First-principles data

[GGA-PBEsol] tetragonal Hf3Ge2 (P4/mbm, #127), +4.5% shear strain between [001] and [110]: calculated bandgap energy = 0.0 eV [measured: unstrained Hf3Ge2 (P4/mbm): band gap 0 eV (metallic, no gap)]
[BEEF-vdW] rhombohedral AlCo3Ag (R3m, #160): near-Fermi-level density of states (DOS, window half-width ≈ 0.2 eV) = 0.944 states/eV per atom, near-E_F spin polarization = -60.38 %, maximum local spin moment = 1.802 μ_B
[TASK] triclinic HfPtS4 (P1, #1), at 1.5 GPa (remark: doubtful): hole effective mass (harmonic mean over directions) = 1.015 mₑ
[HISS] hexagonal ordered Sn2CTe0.5Se0.5 (P-6m2, #187): calculated bandgap energy = 0.0 eV
[HSE06+D3(BJ)] trigonal GeS2 (P3121, #152): calculated bandgap energy = 3.0 eV [measured: GeS2 (amorphous): optical gap 3.2 eV (298 K, approximate)]
[r²SCAN] trigonal Ba2PbTe3 (P-3m1, #164), -2% biaxial strain in the (0001) plane (remark: doubtful): m_e* = 0.46 mₑ
[revTPSS] ZrTaNi2Si4 (P4mm): magnetic moment per atom = 0.1 μB per atom
[HSE] cubic MgYIr4 (F-43m, #216): near-Fermi-level density of states (DOS, window half-width ≈ 0.2 eV) = 0.697 states/eV per atom
[GFN1-xTB (tight binding)] rhombohedral Ga2Al5P7 (R3m, #160): volume per atom = 22 A^3/atom
[PET-MAD-S 1.6 (machine-learned potential)] K2LiAs (Cmcm): ΔH_f = -0.6 eV/atom
[HSE06+D3] hexagonal W2MoSe6 (P-6m2, #187), at 0.5 GPa: volume per atom = 20 A^3/atom
[HSE] tetragonal CaRhCoP2 (I-4m2, #119), at 16 GPa: magnetic moment per atom = 0.2 μB per atom
[GGA-PBEsol] monoclinic PdS5 (C2/m, #12) (remark: without LO-TO splitting): top zone-centre optical mode = 433 1/cm
[SevenNet-l3i5 (machine-learned potential)] tetragonal Ti5Co4Ag (P4/mmm, #123): modulus of rigidity (Hill average) = 33.80 GPa, modulus of elasticity (Hill average) = 93.89 GPa, stiffness matrix element C11 = 183.5 GPa, stiffness matrix element C12 = 128.2 GPa, stiffness matrix element C13 = 123.7 GPa, stiffness matrix element C33 = 157.7 GPa
[GLLB-SC] tetragonal CaGeTe2 (P4/mmm, #123): hole effective mass (harmonic mean over directions) = 0.105 mₑ
[HSE] tetragonal CaScPb6 (P4/mmm, #123): calculated bandgap energy = 0.0 eV